Q: What does GGA-PBE give for a (10-10) thin film of CrGeTe2 (~11 Å thick, indexed on the ordered crystal's axes)?
A: The lattice constant a is 4.162 angstrom, the b lattice parameter is 6.795 angstrom, the avg. NN distance r_NN is 2.825 angstrom and the vertical distance between the top and bottom atoms is 9.795 angstrom.

In experiments on BaCu3O4 (Cmmm), a = 5.5, b = 10.98, c = 3.92 Å (diffraction, on the paper's own axes).
Task: estimate the DFT-LDA result for the barium copper oxide BaCu3O4 [#65].
Answer: lattice constant a 5.424 angstrom, b lattice parameter 10.86 angstrom and c 3.911 angstrom

Q: What does GGA-PBEsol give for arsenic replacing sulfur in cubic Ti2CuS4 (with 6.25% arsenic)?
A: The lattice constant a is 9.904 angstrom, the mean distance between the dopant and its 4 nearest neighbours is 2.451 angstrom and the lattice volume change on a per-atom basis is 0.927 %.

Q: What does GGA-PBEsol give for InGaAl2PAs3 [Amm2]?
A: The lattice constant a is 4.047 angstrom, the b lattice parameter is 8.116 angstrom and the c is 11.41 angstrom.

Q: What does GGA-PBEsol give for silicon replacing gallium (site 1 of 2) in indium gallium aluminum phosphide In3Ga2AlP6 [#156] (1-in-6 replacement)?
A: The lattice constant a is 4.003 angstrom, the c is 19.61 angstrom, the mean distance between the dopant and its 4 nearest neighbours is 2.315 angstrom and the lattice volume change on a per-atom basis is -0.252 %.

Q: What does GGA-PBE give for ordered Si0.5Ge0.5 [#6]?
A: The lattice constant a is 6.859 angstrom, the b lattice parameter is 3.959 angstrom, the c is 13.00 angstrom, the density is 3.791 g/cc, the avg. NN distance r_NN is 2.408 angstrom and the angle between the a and c axes of the conventional cell is 90.00 degrees.

Task: estimate the GGA-PBE result for arsenic replacing sulfur (3-fold site) in Ta2Ag2S3Te3 [#38] (with 16.7% arsenic).
Answer: lattice constant a 8.460 angstrom, b lattice parameter 3.569 angstrom, c 14.99 angstrom, mean distance between the dopant and its 2 nearest neighbours 2.709 angstrom and lattice volume change on a per-atom basis 0.437 %

Task: estimate the GGA-PBEsol result for tellurium replacing chlorine in potassium chloride (KCl) (1-in-16 replacement).
Answer: lattice constant a 6.280 angstrom, mean distance between the dopant and its 6 nearest neighbours 3.311 angstrom and lattice volume change on a per-atom basis 3.099 %

Q: What does GGA-PBEsol give for ordered In0.6Ga0.4N [#8]?
A: The lattice constant a is 11.27 angstrom, the b lattice parameter is 3.373 angstrom, the c is 8.301 angstrom, the density is 6.704 g/cc, the avg. NN distance r_NN is 2.007 angstrom and the angle between the a and c axes of the conventional cell is 119.6 degrees.

Task: estimate the r2SCAN+D3(BJ) result for Cl substituting for Se (site 1 of 4) in NbW2MoSe8 [Pmm2] (1 in 16).
Answer: lattice constant a 3.330 angstrom, b lattice parameter 12.71 angstrom, c 5.769 angstrom, mean distance between the dopant and its 3 nearest neighbours 2.489 angstrom and lattice volume change on a per-atom basis -2.106 %

Task: estimate the r2SCAN meta-GGA result for In3Al5N8 [Pm].
Answer: lattice constant a 5.685 angstrom, b lattice parameter 3.251 angstrom and c 10.57 angstrom

Task: estimate the GGA-PBE result for GaAl4P4As [Cm].
Answer: lattice constant a 13.02 angstrom, b lattice parameter 3.926 angstrom and c 9.614 angstrom

Measurements on HfPdSi (Pnma) find a = 6.57, b = 3.874, c = 7.565 Å (diffraction, on the paper's own axes).
Q: What does GGA-PBEsol give for the hafnium palladium silicide HfPdSi [#62]?
A: The lattice constant a is 6.531 angstrom, the b lattice parameter is 3.859 angstrom, the c is 7.531 angstrom, the density is 10.95 g/cc, the avg. NN distance r_NN is 2.552 angstrom and the minimum nearest-neighbour distance is 2.469 angstrom.

Q: What does GGA-PBEsol give for TiCo2NiSi5 [Imm2]?
A: The lattice constant a is 3.784 angstrom, the b lattice parameter is 11.51 angstrom and the c is 5.450 angstrom.

Experiment gives LaRu3Si2 (P6/mmm) a = 5.676, c = 3.558 Å (powder XRD at room temperature).
Task: estimate the GGA-PBEsol result for LaRu3Si2 [P6/mmm].
Answer: lattice constant a 5.597 angstrom, c 3.621 angstrom, density 8.424 g/cc, avg. NN distance r_NN 2.561 angstrom and avg. distance from Si to its 6 NNs 2.426 angstrom

Task: estimate the PBE+D3(BJ) result for antimony replacing niobium in NbTaS3Se [#156] (1-in-4 replacement).
Answer: lattice constant a 3.382 angstrom, c 12.13 angstrom, mean distance between the dopant and its 6 nearest neighbours 2.626 angstrom and lattice volume change on a per-atom basis 2.925 %